DFT results

Compound, Symmetry, System, Theory, Remark, Result, experimental value
Al3 As1 In3 P3 Sb2, P31m, "(10-10) surface plane, 18.9 Å thick film", DFT (r2SCAN), -, ionization potential 4.64 eV, -
barium chloride, -, "thin (110)-oriented layer, about 10 Å thick, with strontium in place of the outermost barium", HSE06@PBE, -, theoretical smallest direct gap 5.815 eV, -
CdHg3Te4, P-43m, -, RPBE, -, volume 38.4 Å³/atom, -
F1 I1 Pb1, P4/nmm, "ultrathin sheet, 1 ML", rev-vdW-DF2, -, ionization potential 6.68 eV, -
CoSbO4, I-4m2, "(100) surface, 3.9 Å film", DFT-PBE, doubtful, largest spin moment on one atom 1.611 μB, -
MoSi5C6, Cm, "N substituting for C (site 6 of 6), 1 in 18", GFN1-xTB (tight binding), -, density of states within about 0.4 eV of the Fermi level 0.186 states/eV per atom, -
Au1 Sc1 Si1, P-6m2, "(11-20) surface plane, 8.4 Å thick film", DFT-PBEsol, -, surface energy 1.70 J/m2, -
BaHCl, -, "(100) film, about 9 Å thick, with Sr for the outermost Ba", DFT-PBEsol, -, ionization potential 5.54 eV, -
Au, Im-3m, "(110) surface, 11.5 Å film", DFT-PBEsol, -, mean distance to the nearest neighbour 2.806 Å; distance between the film's outermost nuclei 9.163 Å; shortest distance between two atoms 2.804 Å, -
WGe2, I4/mmm, "(110) surface, 4.7 Å film", DFT-PBEsol, -, density of states within about 0.2 eV of the Fermi level 0.922 states/eV per atom, -
Se1 Te1 W1, P-3m1, "ultrathin sheet, thickness of 3 layers", r2SCAN+D3(BJ), -, theoretical smallest direct gap 0.803 eV, -
rock-salt ScN, Fm-3m, "(001) surface, 4.5 Å film", DFT-PBEsol, doubtful: it includes the strain energy of another functional's geometry, surface energy 1.36 J/m2, -
wurtzite gallium phosphide, -, "(10-10) surface plane, 6.6 Å thick film", HSE06@PBE, -, ionization potential 5.70 eV, GaP (F-43m): ionisation energy = 6 eV (approximate)
C1 N1 Ti1 V1, R3m, -, DFT-PBEsol, -, density of states within about 0.2 eV of the Fermi level 0.411 states/eV per atom; mean Fermi velocity 4.373 10⁵ m/s, -
Bi4SSe5, Pm, "sheet, 1 layer", PBE+D3(BJ), doubtful, electron affinity 4.96 eV, -
wurtzite aluminum phosphide, P6_3mc, "(11-20) surface plane, 5.8 Å thick film", DFT-PBEsol, -, ionization potential 5.79 eV, -
SnGeO4, Cmmm, "(010) surface, 16.4 Å film", DFT-PBEsol, -, mean distance to the nearest neighbour 1.933 Å; distance between the film's outermost nuclei 15.67 Å; shortest distance between two atoms 1.851 Å, -
TiVO4, P-421m, "(100) surface, 9.1 Å film", PW91, -, theoretical band gap 0.00 eV, -
As5 Nb8 P3, P1, -, PET-OMAD-S (machine-learned potential), -, shear modulus (Hill average) 81.71 GPa; Young's modulus (Hill average) 210.3 GPa; highest zone-centre vibration of the computed cell 361.4 cm⁻¹; energy of mixing from NbP and NbAs in the I41md structure 10.71 meV/atom, -
zirconium disulfide, P-3m1, "ultrathin sheet, thickness of 3 layers", HSE06@PBE, -, ionization potential 6.91 eV, "ZrS2 (P-3m1): ionisation energy = 6.9 eV (single crystal, (001) face, photoemission threshold)"
Pb2ZrTiO6, I4mm, -, DFT (LDA), doubtful: the cell and its end members may not have kept one structure, energy of mixing from PbTiO3 and PbZrO3 in the P4mm structure 2.270 meV/atom, -
Cl1 H3 K2 Na2, I4/mmm, -, RPBE, -, volume 24.5 Å³/atom, -
Ge1 Pt2 Si1, Pmc2_1, "(010) surface plane, 11.9 Å thick film", DFT (r2SCAN), doubtful: it includes the strain energy of another functional's geometry, surface energy 1.79 J/m2, -
Al6 Ni1 Pt3 Ru2, Cm, -, DFT-PBEsol, -, formation energy -0.86 eV/atom, -
Cd1 Ge1 Mg1 O6 Sn1, R3, -, GW (G0W0 from PBE), -, theoretical band gap 3.12 eV, -
r-boron nitride, R3m, "ultrathin sheet, thickness of 2 layers", DFT (LDA), doubtful, electron effective mass 0.52 m_e, -
Al1 In2 P2 Sb1, I4mm, "Sb_P^0 center (next to 5 In), 30 atoms per supercell", DFT-PBE, -, density of states within about 0.4 eV of the Fermi level 0.308 states/eV per atom, -
Ge3 Si13, Pm, "V_Si^0 center (site 10 of 13), 32 atoms per supercell", hybrid DFT (HSE06), -, theoretical gap between filled and empty levels 0.000 eV, -
CrBr2Cl, -, sheet, HSEsol, -, largest spin moment on one atom 3.001 μB, -
iron selenide, P4/nmm, "ultrathin sheet, thickness of 2 layers", DFT (LDA), doubtful, work function 4.60 eV, "FeSe (P4/nmm): work function = 5.05 eV (on the (001) face, by laser photoemission, on a cleaved crystal)"
Al5 Ni1, Cmmm, "V_Al^0 center (site 1 of 3), supercell of 36 atoms, under aluminum-rich conditions", optB88-vdW, doubtful: it includes the strain energy of another functional's geometry, formation energy 0.16 eV, -
BaAl2B2O7, R32, -, DFT-PBE, -, mean electronic relative permittivity 2.498; long-wavelength refractive index (mean over directions) 1.581; birefringence (extraordinary less ordinary index) -0.081, "electronic permittivity = 2.3 (along c, square of the refractive index at the longest measured wavelength)"